Computed values

Task: estimate the DFT-LDA result for GaAl2P2Sb in #156.
Answer: VRH shear modulus G 43.64 GPa, Young's modulus (Voigt–Reuss–Hill average) 109.8 GPa, single-crystal elastic constant C11 142.3 GPa, single-crystal elastic constant C12 46.61 GPa and single-crystal elastic constant C13 37.35 GPa

Q: What does PET-OMAD-S (machine-learned potential) give for Ca2N in R-3m (+1.5% biaxial strain in the (0001) plane)?
A: The strain energy is 3.888 meV/atom and the mean in-plane stress σ∥ (positive = tensile) is 1.606 GPa.

Task: estimate the DFT (PBEsol) result for TaAl in #221.
Answer: mean atomic volume 16.3 Å^3/atom

Q: What does GW (G₀W₀@PBE) give for rock-salt RbBr in Fm-3m (at 1.5 GPa)?
A: The calculated VBM–CBM gap is 6.96 eV.
In experiments on RbBr (rocksalt, Fm-3m) at ambient pressure, the band gap is 7.4 eV.

Task: estimate the PBE+D3(BJ) result for ZnTe (+0.8% biaxial strain in the (001) plane) (remark: without LO-TO splitting).
Answer: highest Γ-point phonon frequency 196 1/cm
As measured, unstrained ZnTe (zinc blende, F-43m) has a highest zone-centre phonon of 177 cm⁻¹ (single crystal, 300 K, off-resonance Raman).

Task: estimate the GW (G₀W₀@PBE) result for GaAs (+2.25% shear strain between [110] and [001]).
Answer: calculated minimum vertical band gap 1.096 eV
As measured, unstrained GaAs (sphalerite, F-43m) has a band gap of 1.43 eV (at Γ).

Q: What does RPBE give for ZnGeN2 in #166 (remark: doubtful)?
A: The εs is 84.3.

Q: What does DFT (PBEsol) give for NiZn3 in P4/mmm?
A: The mean density of states in a window of roughly ±0.2 eV centred on EF is 0.364 states/eV per atom, the average Fermi velocity is 6.597 10⁵ m/s, the polarization-averaged intraband plasma energy is 7.307 eV, the intraband plasma energy for polarisation parallel to the basal plane is 7.142 eV, the free-carrier plasma energy in the c direction is 7.625 eV and the orientationally averaged ρλ figure of merit is 8.267 10⁻¹⁶ Ω m².

Q: What does SevenNet-0 (machine-learned potential) give for Ta2IrCu in #139 (remark: without LO-TO splitting)?
A: The highest Γ-point phonon frequency is 198 1/cm.

Q: What does PET-MAD-S 1.6 (machine-learned potential) give for hcp La in #194 (-1.5% biaxial strain in the (10-10) plane)?
A: The strain energy is 2.867 meV/atom and the mean in-plane stress σ∥ (positive = tensile) is -0.756 GPa.

Q: What does PET-OMat-S (machine-learned potential) give for GaBAs2 in #160 (+0.8% biaxial strain in the (0001) plane)?
A: The strain energy is 1.261 meV/atom and the mean in-plane stress σ∥ (positive = tensile) is 1.322 GPa.

Q: What does DFT (PBEsol) give for delafossite CuGaO2 in R-3m (+1% biaxial strain in the (0001) plane) (remark: without LO-TO splitting)?
A: The highest Γ-point phonon frequency is 700 1/cm.
When unstrained CuGaO2 (rhombohedral delafossite, R-3m) is measured, the highest zone-centre phonon is 729 cm⁻¹ (Raman spectroscopy).

Q: What does DFT (PBEsol) give for NiAs-type SnCu in P63/mmc (-2% uniaxial strain along [0001])?
A: The mean transverse normal strain is 0.515 %.

Q: What does GLLB-SC give for alpha-BeSO4 (-2.4% biaxial strain in the (001) plane)?
A: The electron effective mass m* is 0.65 m_e.

Q: What does DFT (PBEsol) give for LiCu3 in #221?
A: The longitudinal sound speed in the polycrystalline material is 4.832 km s⁻¹, the S-wave velocity of the polycrystalline material is 2.473 km s⁻¹ and the elastic Debye temperature θD is 365.9 K.

Task: estimate the HSE06@PBE result for rhombohedral KNbO3 in R3m (+1% uniaxial strain along [0001], other dimensions held).
Answer: calculated VBM–CBM gap 4.07 eV